Simulation summary

[HSE06 hybrid DFT] GeS3Sn (P21/c, monoclinic): calculated energy band gap = 2.17 eV [observed: band gap 2.23 eV]
[HSE06 hybrid DFT] CaB2C2 (I4/mcm): calculated energy band gap = 1.00 eV
[r2SCAN meta-GGA] IrLiTe2 (P-3m1, trigonal): calculated energy band gap = 0.35 eV
[HSE06+D3] calcium fluorosilicate (R-3, rhombohedral): calculated energy band gap = 10.23 eV
[HSE06 hybrid DFT] BaSe2 (C2/c): calculated energy band gap = 1.64 eV
[HSE06 hybrid DFT] GaLiN4Si2 (I-42m, tetragonal): calculated energy band gap = 4.46 eV
[r2SCAN meta-GGA] SmRu2Be2 (I4/mmm) (remark: 4f levels left out): calculated energy band gap = 0.00 eV
[r2SCAN meta-GGA] CaNd2Pd2 (C2/m, monoclinic) (remark: 4f levels left out): calculated energy band gap = 0.00 eV
[HSE06+D3] Ga2S2Te (I41md, tetragonal): calculated energy band gap = 2.96 eV
[HSE06+D3] IrPTe (Pbca): calculated energy band gap = 1.74 eV
[G0W0 with spin-orbit coupling] BiCl4Cs2F (P4/mmm, tetragonal): calculated energy band gap = 4.60 eV
[HSE06 hybrid DFT] H4MgSr (Cmc21, orthorhombic): calculated energy band gap = 3.71 eV
[r2SCAN+rVV10] CuI5Pb2 (P3m1, trigonal): calculated energy band gap = 1.24 eV
[HSE06 hybrid DFT] beta-beryllium nitride: calculated energy band gap = 4.65 eV [observed: Be3N2 (Ia-3): band gap 3.8 eV (film, ellipsometry)]
[HSE06 hybrid DFT] Cu2Zn4Si2O9 (Cmc21): calculated energy band gap = 2.52 eV
[HSE06 hybrid DFT] AsInNiO6 (P-31c, trigonal): calculated energy band gap = 3.04 eV